Simulation summary

Within HSE06+D3, tetragonal BaMoO4 is found to have a NAC-corrected ω_max at Γ of 946 1/cm. Ba2SmInTe5 (Cmc2_1) (geometry from r2SCAN plus rVV10 nonlocal correlation) was studied in HISS (remark: 4f levels left out), where its calculated bandgap energy equals 1.61 eV. Within MS2, K3SbS4 (Cmc2_1) (remark: without LO-TO splitting) is found to have a maximum zone-center phonon frequency (no LO-TO splitting) of 378 1/cm. As measured, K3SbS4 (Cmc21) has a highest zone-centre phonon of 390 cm⁻¹ (powder, Raman). spinel CdCr2Se4 (Fd-3m) was studied in HSEsol, where its rigidity modulus μ of the isotropic aggregate equals 30.3 GPa, its E (polycrystalline average) equals 80.6 GPa, its isotropic Poisson's ratio equals 0.330, its single-crystal elastic constant C11 equals 106 GPa, its single-crystal elastic constant C12 equals 65.5 GPa and its single-crystal elastic constant C13 equals 65.5 GPa. Within RPBE, α-BiB3O6 (C2) (remark: it relaxed far from the starting structure) is found to have a rigidity modulus μ of the isotropic aggregate of 23.3 GPa, an E (polycrystalline average) of 60.0 GPa, an isotropic Poisson's ratio of 0.289, a single-crystal elastic constant C11 of 135 GPa, a single-crystal elastic constant C12 of 66.6 GPa and a single-crystal elastic constant C13 of 54.8 GPa. type-I clathrate Ba4Au3Ge20 was studied in optB88-vdW, where its a equals 10.923 Å. Experimentally, it has a = 10.799 Å (diffraction). Within RPBE, Al2W3O12 (Pbcn) is found to have a K0 of 69 GPa. La4FeSb2Se10 (Pbcm) was studied in HSE06, corrected for spin-orbit coupling, where its calculated bandgap energy equals 1.83 eV. Within vdW-DF-cx, α-Hf is found to have an a of 3.159 Å and a c of 4.999 Å. In the lab, it shows a = 3.195, c = 5.051 Å (hcp). Ruddlesden-Popper Ba2ZrS4 was studied in MS2, where its a equals 4.976 Å and its c equals 15.750 Å. In experiments on it, a = 4.854, c = 15.911 Å (single crystal, 100 K, single-crystal X-ray diffraction). AlBr3 (P2_1/c) was studied in PET-OMat (a learned potential that was trained on PBE), at its own relaxed structure and not DFT's, where its volume per atom equals 47.2 A^3/atom. As measured, it has a volume of 34.16 Å³/atom (293 K, diffraction). Ba4Ag3Ge20 (Pm-3n) was studied in LDA, where its a equals 10.689 Å. Experimentally, it has a = 10.847 Å (clathrate type I, 298 K). Within r2SCAN+rVV10, K2SiO3 (P2_1/c) is found to have a volume per atom of 16.4 A^3/atom. In the lab, it shows a volume of 16.80 Å³/atom (diffraction). orthorhombic Ta3N5 (structure from r2SCAN relaxation) was studied in r2SCANh, where its calculated bandgap energy equals 2.22 eV. tarapacaite (K2CrO4) was studied in r2SCAN+D3, where its optical dielectric constant equals 2.74. Within PBE0, rhombohedral Bi2Te3 (R-3m) is found to have an a of 4.385 Å and a c of 32.779 Å. As measured, Bi2Te3 (R-3m) has a = 4.38, c = 30.5 Å (rhombohedral). Within HSE06, oldhamite (CaS) is found to have an εs of 10.7. Experiment gives CaS (Fm-3m) a static permittivity of 9.3. celestine (SrSO4) was studied in revTPSS, where its formation energy from the elements equals -2.22 eV per atom. When it is measured, the formation enthalpy is -1444.7 kJ/mol (298 K). lorandite (TlAsS2) was studied in BLYP (remark: it relaxed far from the starting structure), where its formation energy from the elements equals -0.32 eV per atom. Within vdW-DF-cx, Ca3Al2Si3O12 (Ia-3d) is found to have an a of 11.861 Å. In the lab, it shows a = 11.851 Å (grossular, synthetic end member). Within r2SCANh, BiMg2VO6 (Pnma) is found to have a formation energy from the elements of -2.48 eV per atom. Within PET-OMATPES (a learned potential that was trained on r2SCAN), at its own relaxed structure and not DFT's, Heusler Pd2ZrIn is found to have a formation energy from the elements of -0.76 eV per atom. Within r2SCAN+rVV10, corrected for spin-orbit coupling, NaSb (P21/c) is found to have a calculated direct band gap of 0.86 eV. As measured, it has a band gap of 0.8 eV (monoclinic, approximate). Within HSE06, alpha-alane (AlH3) is found to have an a of 4.422 Å and a c of 11.752 Å. In the lab, AlH3 (R-3c) shows a = 4.449, c = 11.804 Å (powder). Na2SO3 (P-3) was studied in LDA, where its a equals 5.361 Å and its c equals 5.910 Å. Measurements on it find a = 5.45, c = 6.14 Å (G3_2). Cu2CoSnS4 (I-42m) (structure from r2SCAN relaxation) was studied in PBE0, where its calculated direct band gap equals 2.24 eV. BaSn2S5 (Pccn) was studied in rVV10, where its a equals 6.787 Å, its b equals 10.832 Å and its c equals 11.366 Å. In experiments on it, a = 6.674, b = 10.607, c = 11.394 Å (293 K, diffraction, on the paper's own axes). Gd2O3 (Ia-3) was studied in HSEsol, where its spin moment of gadolinium equals 6.87 Bohr magnetons. Within r2SCAN with independent particles and r2SCAN's gap, natisite-type Li2TiGeO5 (structure from r2SCAN relaxation) is found to have an optical dielectric constant of 3.73. Within r²SCAN, orthorhombic perovskite LaGaO3 is found to have an optical dielectric constant of 4.63. Within r2SCAN-L, orthorhombic NaBF4 is found to have a volume per atom of 11.6 A^3/atom. Measurements on it find a volume of 12.11 Å³/atom (diffraction). Within PBEsol, PbCuAsS3 (Pmn2_1) is found to have a volume per atom of 21.9 A^3/atom. Experiment gives it a volume of 22.49 Å³/atom (diffraction).